{"compound": "rhombohedral thallium arsenic selenide", "space_group": "R3m", "system": "at 0.5 GPa", "method": "HSE06 hybrid DFT", "remark": "without LO-TO splitting", "highest phonon wavenumber at q = 0 (without LO–TO splitting) [cm-1]": 250}
{"compound": "WZ gallium arsenide", "system": "(11-20) biaxial strain, ε = +1.5%", "measured": "GaAs (P63mc): highest zone-centre phonon 267 cm⁻¹ (nanostructure, Raman scattering at room temperature)", "method": "DFT-LDA", "remark": "without LO-TO splitting", "highest phonon wavenumber at q = 0 (without LO–TO splitting) [cm-1]": 265}